Simulation summary

## Hf2ZrNbN4 in Cmmm
PET-OMat-S (machine-learned potential) results
mean atomic volume: 11.6 A^3/atom

## tetragonal C1 Cu2 N2 in I4/mmm, tetragonal, -1.5% biaxial strain parallel to (100)
WC results
mean atomic volume: 11.9 A^3/atom

## trigonal C5 Ge1 Pb6 in P3m1, trigonal
rev-vdW-DF2 results
mean atomic volume: 20.9 A^3/atom

## orthorhombic Ni1 Pd1 Sn2 in Pmc2₁, orthorhombic
DFT (r2SCAN) results
mean atomic volume: 18.1 A^3/atom

## monoclinic Ag2 Cu3 Ni1 Sn2 in Pm, monoclinic, -1.5% [010] uniaxial strain
DFT (PBE) results
mean atomic volume: 16.0 A^3/atom

## rhombohedral C5 Ti4 W1 in R3̄m, rhombohedral
GFN1-xTB (tight binding) results
mean atomic volume: 9.5 A^3/atom

## hexagonal Ge2 Ir3 La1 in P6/mmm, hexagonal
DFT (PBEsol) results
mean atomic volume: 17.4 A^3/atom

## TiFeTe in F-43m
MACE-MPA-0 (machine-learned potential) results
mean atomic volume: 16.3 A^3/atom

## tetragonal Cu1 La2 S4 in I4/mmm, tetragonal
DFT (PBE) results
mean atomic volume: 22.1 A^3/atom
expt.: Cu1 La2 S4 (P21/c): volume = 21.90 Å³/atom (diffraction)

## SbB4As5 in R3m
SevenNet-l3i5 (machine-learned potential) results
mean atomic volume: 16.1 A^3/atom

## hexagonal Pb2 W1 in P6₂22, hexagonal
DFT (r2SCAN) results
mean atomic volume: 22.2 A^3/atom

## monoclinic Mo1 W2 Zr1 in P2/m, monoclinic, at p = 5 GPa
MACE-MPA-0 (machine-learned potential) results
mean atomic volume: 16.9 A^3/atom